Crystal; Space group; System; Theory; Remark; Volume [Å³/atom]; measured
AlRu₂Si; Fm3̄m; -; HSE06; -; 12.5; -
NaHS; I4/m; (001) biaxial strain, ε = +2.4%; SevenNet-0 (machine-learned potential); -; 19.7; -
Rb₃ClI₂; P3̄m1; -; PBEsol+D3; -; 43.4; -
rutile-type IrO₂; -; -; OFR2; -; 10.7; volume 10.68 Å³/atom (diffraction)
Pt₄Ru₃Fe; I4/mmm; -; PBEsol; "not the ground state; doubtful"; 14.0; -
TeSe₃O; P1; (010) biaxial strain, ε = -1%; PBEsol; -; 23.7; -
Rh₂Mo₄Nb₅Ta; I4/mmm; -; PET-MAD-S 1.6 (machine-learned potential); -; 16.5; -
Be₅Se₂Te₃; I4̄m2; under an applied pressure of 12 GPa; sX-LDA; -; 17.1; -
SnHgAsSb; R3m; -; optB88-vdW; -; 32.9; -
ZnPd₂Y₃; P4/mmm; -; PET-OMat-S (machine-learned potential); -; 22.1; -
Sn₂CuPd₂; C2/m; -; MACE-MPA-0 (machine-learned potential); -; 18.9; -
W2Mo2GeSi7; P4mm; -; HSE12; -; 13.4; -
Si₅C; P3m1; (0001) biaxial strain, ε = +1.6%; GFN1-xTB (tight binding); -; 18.7; -
AlPdBaSi₂; I4mm; -; rev-vdW-DF2; -; 21.0; -
cubic ZnTe; -; -; bond-order (force field); -; 27.4; volume 28.08 Å³/atom (diffraction)
AuKC₂; P4/mmm; -; PBEsol; -; 23.1; -